- Cr2GeS4 [Ima2]: DFT-r2SCAN maximum local moment m_max 2.84 μ_B, magnetization 0.53 T, energy gain of the FM state over the most stable alternative spin configuration 11 meV per magnetic atom
- MnO [Cmc21]: r2SCAN+U maximum local moment m_max 4.00 μ_B, magnetization 0.00 T, energy gain of the FM state over the most stable alternative spin configuration -169 meV per magnetic atom [expt.: MnO (Fm-3m): ordered moment 5 μB (for Mn, neutron diffraction)]
- Mn₂OF₅ [P1, no. 1]: r2SCAN+U maximum local moment m_max 3.27 μ_B, magnetization 0.89 T, energy gain of the FM state over the most stable alternative spin configuration 10 meV per magnetic atom
- K₃YIr₂O₉ [P6₃/mmc, no. 194]: DFT-HSE06 maximum local moment m_max 1.08 μ_B, magnetization 0.00 T, energy gain of the FM state over the most stable alternative spin configuration -127 meV per magnetic atom
- Pb2Mn3O8 [C2/m]: DFT-PBE maximum local moment m_max 2.37 μ_B, magnetization 0.00 T, energy gain of the FM state over the most stable alternative spin configuration -24 meV per magnetic atom
- Rb₂CrMoCl₆ [C2/c, no. 15]: r2SCAN+U+rVV10 maximum local moment m_max 3.41 μ_B, magnetization 0.00 T, energy gain of the FM state over the most stable alternative spin configuration -45 meV per magnetic atom
- TlMn₃GaO₈ [R3̄m, no. 166]: r2SCAN+rVV10 maximum local moment m_max 2.55 μ_B, magnetization 0.00 T, energy gain of the FM state over the most stable alternative spin configuration -1 meV per magnetic atom
- KNb₃Te₆ [P6̄2m, no. 189]: r2SCAN+rVV10 (remark: the magnetic order is undecided) maximum local moment m_max 0.46 μ_B, magnetization 0.00 T, modulus of the electron spin polarization P(E_F) 0.0 %, energy gain of the FM state over the most stable alternative spin configuration -1 meV per magnetic atom
- Li₃V₂O₅ [P1̄, no. 2]: r2SCAN+U (remark: the magnetic order is undecided) maximum local moment m_max 1.44 μ_B, magnetization 0.14 T, energy gain of the FM state over the most stable alternative spin configuration -6 meV per magnetic atom
- Mn₃S₄ [C2/m, no. 12]: DFT-r2SCAN maximum local moment m_max 4.13 μ_B, magnetization 0.00 T, modulus of the electron spin polarization P(E_F) 0.0 %, energy gain of the FM state over the most stable alternative spin configuration -20 meV per magnetic atom
- Fe3Ir4Al [P4/mmm]: DFT-r2SCAN maximum local moment m_max 3.45 μ_B, magnetization 0.53 T, modulus of the electron spin polarization P(E_F) 4 %, energy gain of the FM state over the most stable alternative spin configuration -91 meV per magnetic atom
- RbMn2CrO6 [C2/m]: DFT-r2SCAN (remark: the magnetic order is undecided) maximum local moment m_max 2.56 μ_B, magnetization 0.29 T, energy gain of the FM state over the most stable alternative spin configuration -10 meV per magnetic atom
- Na₄FeO₃ [Cc, no. 9]: DFT-r2SCAN maximum local moment m_max 3.16 μ_B, magnetization 0.00 T, energy gain of the FM state over the most stable alternative spin configuration -14 meV per magnetic atom
- CeCuSi [P6₃/mmc, no. 194]: DFT-PBE maximum local moment m_max 0.68 μ_B, magnetization 0.19 T, modulus of the electron spin polarization P(E_F) 79 %, energy gain of the FM state over the most stable alternative spin configuration 20 meV per magnetic atom [expt.: ordered moment 1.25 μB (polycrystal, for Ce, 2.5 K, neutron powder diffraction), saturation moment per atom 0.4 μB (powder, 4.2 K, magnetization to 35 T extrapolated to zero field)]
- TiTaO₄ [Pc, no. 7]: r2SCAN+U (remark: the magnetic order is undecided) maximum local moment m_max 0.69 μ_B, magnetization 0.17 T, energy gain of the FM state over the most stable alternative spin configuration 0.0 meV per magnetic atom
- CsFe₂O₃(OH) [P2₁, no. 4]: DFT-PBE maximum local moment m_max 2.28 μ_B, magnetization 0.48 T